[r²SCAN+U] scandium chromite (R-3): largest local moment = 2.44 μ_B, magnetization = 0.00 T, energy of the lowest non-ferromagnetic order relative to the ferromagnetic state = -12 meV per magnetic atom; vs expt.: ScCrO3 (Pnma): ordered moment 2.7 μB (for Cr, 1.5 K, neutron powder diffraction)
[r2SCAN] Ni4Zn3Si (Im-3m): B0 = 185 GPa